As2 Br1 Ca2 Pr1 [P3̄m1] by r²SCAN+rVV10 -> formation energy -1.8 eV atom⁻¹
As2 Ca1 La1 [P6₃/mmc] by r2SCAN meta-GGA -> shear modulus of elasticity 33 GPa, tensile modulus 83 GPa
TmHO [F-43m], temperature: 300 by HSE06 hybrid DFT -> κ_L,c (300 K, BTE, HSE06) 32.94 W m-1 K-1
B1 Cd1 Li1 S3 (112̄) [Cc] by r²SCAN+rVV10 -> surface energy 0.5 J/m^2
Cu1 O4 Pb1 Si1 Tl1 [P2₁] by Boltzmann equation in the hybrid HSE06 (remark: relaxed again to a volume 9% larger than its try's) -> fraction of the lattice thermal conductivity due to wave-like tunneling at 300 K with the HSE06 hybrid functional 48 %, κ_L,max/κ_L,min at 300 K (HSE06, BTE) 1.83, smallest eigenvalue of κ_lat (HSE06, phonon BTE, T = 300 K) 0.32 W m-1 K-1, mean phonon Γ/ω (HSE06, 300 K) 6.0 %, orientationally averaged κ_ph at T = 300 K from the BTE with HSE06 force constants 0.47 W m-1 K-1
Ba1 Hg2 Te3 (101̄0) [P6̄2m] by r²SCAN+rVV10 -> ionization energy 5.8 eV
olivine-type Ca₂GeS₄ by r²SCAN+rVV10 -> magnetic moment per atom 0.0 μ_B/atom
O2 Sr1 [C2/c] by r²SCAN+rVV10 -> magnetic moment per atom 0.0 μ_B/atom
Ca1 N1 Nb1 O2 [Pmc2₁] by r2SCAN meta-GGA -> bulk modulus B_0 147 GPa
Ba1 O6 Sr1 V2 [P6₃/mmc] by r²SCAN, for the best-conducting or the mean polarisation -> E_pl of the lowest plasmon mode (best-conducting or average polarization) 1.41 eV
tetradymite-type Sb2Te2Se [R-3m] by HSE06 hybrid DFT -> calculated smallest direct gap 0.35 eV [observed: band gap 0.34 eV (296 K, optical transmission)]
Co2 K1 P2 [I4/mmm] by r2SCAN meta-GGA -> magnetic moment per atom 0.0 μ_B/atom